Simulation summary

We ran r²SCAN on K4Ge4As2SbP (Cm) and found that its ρ_calc is 3.711 g/cc, its mean NN distance is 2.796 angstrom, its unit-cell parameter a is 25.98 angstrom, its b is 3.931 angstrom, its lattice constant c is 6.806 angstrom and its conventional unit cell angle β is 105.1 degrees. When Ta3Ti3WIr5 (No. 35) ((1+1) SL) is calculated with r²SCAN, the ρ_calc is 16.33 g/cc, the mean NN distance is 2.656 angstrom, the unit-cell parameter a is 4.243 angstrom, the b is 12.77 angstrom, the lattice constant c is 6.872 angstrom and the mean interatomic distance between titanium and its 14 nearest neighbouring atoms is 2.864 angstrom. We ran r²SCAN on tin antimonide (SnSb) (No. 53) ((4+4) SL) and found that its ρ_calc is 7.029 g/cc, its mean NN distance is 3.079 angstrom, its mean interatomic distance between tin and its 6 nearest neighbouring atoms is 3.114 angstrom and its mean interatomic distance between antimony and its 6 nearest neighbouring atoms is 3.133 angstrom. When SnSb (B1, Fm-3m) is measured, the density is 6.94 g/cm³. When La2AlFeO6 (R-3m) (2 + 2 superlattice) is calculated with PBEsol, the ρ_calc is 6.939 g/cc, the mean NN distance is 2.041 angstrom, the unit-cell parameter a is 5.365 angstrom, the lattice constant c is 26.30 angstrom, the mean interatomic distance between aluminum and its 6 nearest neighbouring atoms is 1.878 angstrom and the mean interatomic distance between iron and its 6 nearest neighbouring atoms is 1.916 angstrom. When Sr2AgHgBi2 (No. 156) ((2+2) SL) is calculated with PBEsol, the ρ_calc is 8.217 g/cc, the mean NN distance is 3.056 angstrom, the unit-cell parameter a is 4.877 angstrom, the lattice constant c is 17.70 angstrom, the mean interatomic distance between silver and its 3 nearest neighbouring atoms is 2.831 angstrom and the mean interatomic distance between mercury and its 3 nearest neighbouring atoms is 3.019 angstrom. When Ag4PtAu (P-3m1) (3 + 3 superlattice) is calculated with r²SCAN, the ρ_calc is 13.53 g/cc, the mean NN distance is 2.856 angstrom, the unit-cell parameter a is 2.856 angstrom, the lattice constant c is 42.95 angstrom, the mean interatomic distance between gold and its 12 nearest neighbouring atoms is 2.898 angstrom and the mean interatomic distance between platinum and its 12 nearest neighbouring atoms is 2.862 angstrom. We ran r²SCAN on FePtNiCu (I-4m2) and found that its ρ_calc is 12.42 g/cc, its mean NN distance is 2.580 angstrom, its unit-cell parameter a is 3.753 angstrom, its lattice constant c is 7.083 angstrom and its mean interatomic distance between nickel and its 12 nearest neighbouring atoms is 2.605 angstrom. We ran r²SCAN on Ni6SnSb (No. 225) ((1+1) SL) and found that its ρ_calc is 9.792 g/cc, its mean NN distance is 2.609 angstrom, its unit-cell parameter a is 7.380 angstrom, its mean interatomic distance between tin and its 12 nearest neighbouring atoms is 2.609 angstrom and its mean interatomic distance between antimony and its 12 nearest neighbouring atoms is 2.609 angstrom. When Nb2AlGa (No. 13) ((2+2) SL) is calculated with r²SCAN, the ρ_calc is 7.030 g/cc, the mean NN distance is 2.537 angstrom, the unit-cell parameter a is 5.181 angstrom, the b is 5.179 angstrom, the lattice constant c is 10.28 angstrom and the conventional unit cell angle β is 104.6 degrees. When La2FeRuGe2 (No. 11) ((2+2) SL) is calculated with r²SCAN, the ρ_calc is 7.483 g/cc, the mean NN distance is 2.614 angstrom, the unit-cell parameter a is 7.047 angstrom, the b is 4.273 angstrom, the lattice constant c is 8.549 angstrom and the conventional unit cell angle β is 90.18 degrees. We ran r²SCAN on V2Co3Rh3 (R-3m) (1 + 1 superlattice) and found that its ρ_calc is 10.03 g/cc, its mean NN distance is 2.569 angstrom, its unit-cell parameter a is 5.186 angstrom, its lattice constant c is 12.53 angstrom, its mean interatomic distance between cobalt and its 12 nearest neighbouring atoms is 2.581 angstrom and its mean interatomic distance between rhodium and its 12 nearest neighbouring atoms is 2.581 angstrom. When SnCdTe2 (P63mc) is calculated with r2SCAN+rVV10, the ρ_calc is 5.524 g/cc, the mean NN distance is 2.836 angstrom, the unit-cell parameter a is 4.429 angstrom and the mean interatomic distance between cadmium and its 4 nearest neighbouring atoms is 2.780 angstrom. When CoRuCuAl2 (No. 99) ((1+1) SL) is calculated with r²SCAN, the ρ_calc is 7.505 g/cc, the mean NN distance is 2.497 angstrom, the unit-cell parameter a is 2.901 angstrom, the lattice constant c is 14.60 angstrom, the mean interatomic distance between ruthenium and its 8 nearest neighbouring atoms is 2.565 angstrom and the mean interatomic distance between cobalt and its 8 nearest neighbouring atoms is 2.478 angstrom. When Mg3ZnSeSTe2 (Pmm2) (1 + 1 superlattice) is calculated with HSE06, the ρ_calc is 3.759 g/cc, the mean NN distance is 2.537 angstrom, the unit-cell parameter a is 4.276 angstrom, the b is 8.613 angstrom, the lattice constant c is 6.051 angstrom and the mean interatomic distance between selenium and its 4 nearest neighbouring atoms is 2.574 angstrom. We ran r²SCAN on MoWB (No. 125) ((2+2) SL) and found that its ρ_calc is 13.18 g/cc, its mean NN distance is 2.372 angstrom, its unit-cell parameter a is 5.547 angstrom, its lattice constant c is 9.520 angstrom, its mean interatomic distance between tungsten and its 15 nearest neighbouring atoms is 2.757 angstrom and its mean interatomic distance between molybdenum and its 15 nearest neighbouring atoms is 2.757 angstrom. When Fe4Co2SiGe (No. 115) ((1+1) SL) is calculated with r²SCAN, the ρ_calc is 8.232 g/cc, the mean NN distance is 2.428 angstrom, the unit-cell parameter a is 3.979 angstrom, the lattice constant c is 5.631 angstrom, the mean interatomic distance between germanium and its 8 nearest neighbouring atoms is 2.454 angstrom and the mean interatomic distance between silicon and its 8 nearest neighbouring atoms is 2.420 angstrom. We ran r²SCAN on ScCo2Al2 (No. 139) and found that its ρ_calc is 4.783 g/cc, its mean NN distance is 2.433 angstrom, its unit-cell parameter a is 4.011 angstrom, its lattice constant c is 9.354 angstrom and its mean interatomic distance between aluminum and its 5 nearest neighbouring atoms is 2.326 angstrom. When Cu3Ag3Al2 (No. 25) ((1+1) SL) is calculated with r²SCAN, the ρ_calc is 8.158 g/cc, the mean NN distance is 2.654 angstrom, the unit-cell parameter a is 4.361 angstrom, the b is 5.531 angstrom, the lattice constant c is 4.796 angstrom and the mean interatomic distance between copper and its 12 nearest neighbouring atoms is 2.730 angstrom. We ran PBEsol on HfPtCo2Ni2 (No. 44) ((3+3) SL) and found that its ρ_calc is 13.57 g/cc, its mean NN distance is 2.477 angstrom, its unit-cell parameter a is 4.693 angstrom, its b is 4.733 angstrom, its lattice constant c is 20.12 angstrom and its mean interatomic distance between nickel and its 6 nearest neighbouring atoms is 2.365 angstrom. When Au4CuIn (No. 65) is calculated with r²SCAN, the ρ_calc is 15.49 g/cc, the mean NN distance is 2.786 angstrom, the unit-cell parameter a is 4.800 angstrom, the b is 9.109 angstrom, the lattice constant c is 4.738 angstrom and the mean interatomic distance between copper and its 10 nearest neighbouring atoms is 2.853 angstrom. We ran r2SCAN+rVV10 on MnNiSe2 (P-4m2) and found that its ρ_calc is 6.162 g/cc, its mean NN distance is 2.308 angstrom, its unit-cell parameter a is 3.659 angstrom, its lattice constant c is 5.467 angstrom and its mean interatomic distance between selenium and its 4 nearest neighbouring atoms is 2.308 angstrom. We ran r²SCAN on Ta2Rh2Cu2Ni3Pt3 (No. 160) ((1+1) SL) and found that its ρ_calc is 14.52 g/cc, its mean NN distance is 2.452 angstrom, its unit-cell parameter a is 5.028 angstrom, its lattice constant c is 22.82 angstrom, its mean interatomic distance between nickel and its 6 nearest neighbouring atoms is 2.444 angstrom and its mean interatomic distance between platinum and its 6 nearest neighbouring atoms is 2.504 angstrom. When Ba3Ca3S5 (No. 12) ((2+2) SL) is calculated with r²SCAN, the ρ_calc is 3.439 g/cc, the mean NN distance is 2.981 angstrom, the unit-cell parameter a is 7.404 angstrom, the b is 12.81 angstrom, the lattice constant c is 14.31 angstrom and the conventional unit cell angle β is 99.90 degrees. We ran r²SCAN on Ti2ZnO (No. 63) and found that its ρ_calc is 5.862 g/cc, its mean NN distance is 2.178 angstrom, its unit-cell parameter a is 2.914 angstrom, its b is 16.84 angstrom, its lattice constant c is 4.089 angstrom and its mean interatomic distance between oxygen and its 6 nearest neighbouring atoms is 2.131 angstrom. We ran r²SCAN on SnWO4 (I41md) and found that its ρ_calc is 8.389 g/cc, its mean NN distance is 2.010 angstrom, its unit-cell parameter a is 6.670 angstrom, its lattice constant c is 6.523 angstrom and its mean interatomic distance between tungsten and its 6 nearest neighbouring atoms is 2.008 angstrom. When Re2S2TeSe (No. 44) ((1+1) SL) is calculated with r²SCAN, the ρ_calc is 8.741 g/cc, the mean NN distance is 2.457 angstrom, the unit-cell parameter a is 6.937 angstrom, the b is 7.149 angstrom, the lattice constant c is 9.854 angstrom and the mean interatomic distance between tellurium and its 3 nearest neighbouring atoms is 2.788 angstrom. When NdCo2Cd (Pmma) is calculated with PBEsol, the ρ_calc is 8.810 g/cc, the mean NN distance is 2.523 angstrom, the unit-cell parameter a is 4.937 angstrom, the b is 4.000 angstrom, the lattice constant c is 7.149 angstrom and the mean interatomic distance between cadmium and its 4 nearest neighbouring atoms is 2.785 angstrom. We ran PBEsol on MnMoCo2Ni4 (No. 123) ((2+2) SL) and found that its ρ_calc is 9.481 g/cc, its mean NN distance is 2.466 angstrom, its unit-cell parameter a is 3.487 angstrom, its lattice constant c is 14.50 angstrom, its mean interatomic distance between manganese and its 12 nearest neighbouring atoms is 2.488 angstrom and its mean interatomic distance between molybdenum and its 12 nearest neighbouring atoms is 2.511 angstrom. When HfVNi2Ge2 (No. 25) ((2+2) SL) is calculated with r²SCAN, the ρ_calc is 9.538 g/cc, the mean NN distance is 2.455 angstrom, the unit-cell parameter a is 3.031 angstrom, the b is 4.053 angstrom, the lattice constant c is 13.95 angstrom and the mean interatomic distance between vanadium and its 14 nearest neighbouring atoms is 2.794 angstrom. When Mo2NiPt (No. 25) ((1+1) SL) is calculated with r²SCAN, the ρ_calc is 13.09 g/cc, the mean NN distance is 2.675 angstrom, the unit-cell parameter a is 2.688 angstrom, the b is 4.355 angstrom, the lattice constant c is 4.831 angstrom and the mean interatomic distance between platinum and its 12 nearest neighbouring atoms is 2.719 angstrom. When Zr4MnFeZn2 (No. 51) ((2+2) SL) is calculated with r²SCAN, the ρ_calc is 7.330 g/cc, the mean NN distance is 2.780 angstrom, the unit-cell parameter a is 4.555 angstrom, the b is 6.622 angstrom, the lattice constant c is 9.110 angstrom and the mean interatomic distance between iron and its 8 nearest neighbouring atoms is 2.761 angstrom. We ran r²SCAN on BaAg2As2 (No. 139) and found that its ρ_calc is 7.100 g/cc, its mean NN distance is 2.835 angstrom, its unit-cell parameter a is 4.571 angstrom, its lattice constant c is 11.26 angstrom and its mean interatomic distance between arsenic and its 5 nearest neighbouring atoms is 2.713 angstrom. Measurements on it find a = 4.603, c = 10.867 Å (single crystal, 295 K, single-crystal and powder X-ray diffraction).